{"formula": "CuCoAl₂", "sg": "P4/mmm, tetragonal", "xc": "DFT-LDA", "remark": "without LO-TO splitting", "ω_max(Γ) [1/cm]": 374}
{"formula": "MnCoPtNi", "sg": "Pmmm, orthorhombic", "xc": "PET-OMat-S (machine-learned potential)", "remark": "without LO-TO splitting", "ω_max(Γ) [1/cm]": 243}
{"formula": "Ta₂RuCo", "sg": "P4/mmm, tetragonal", "xc": "DFT (PBEsol)", "remark": "not the ground state; without LO-TO splitting", "ω_max(Γ) [1/cm]": 167}
{"formula": "RbAgCl₂", "sg": "P3̄m1, trigonal", "xc": "PW91", "remark": "without LO-TO splitting", "ω_max(Γ) [1/cm]": 171}
{"formula": "Nb3CO2", "sg": "P-3m1", "xc": "MACE-MPA-0 (machine-learned potential)", "remark": "without LO-TO splitting", "ω_max(Γ) [1/cm]": 498}
{"formula": "LiScF₄", "sg": "R3̄m, rhombohedral", "xc": "DFT (PBE)", "remark": "without LO-TO splitting", "ω_max(Γ) [1/cm]": 480}
{"formula": "fluorite-type Al2Cu", "sg": "Fm-3m", "case": "-1.5% biaxial strain in the (001) plane", "xc": "DFT (PBEsol)", "remark": "without LO-TO splitting", "ω_max(Γ) [1/cm]": 308}
{"formula": "wurtzite BN", "case": "+1% biaxial strain in the (10-10) plane", "experimental value": "unstrained BN (hexagonal, P63/mmc): highest zone-centre phonon 1370 cm⁻¹ (Lorentz oscillator parameters from literature infrared data)", "xc": "DFT (PBEsol)", "remark": "without LO-TO splitting", "ω_max(Γ) [1/cm]": 1103}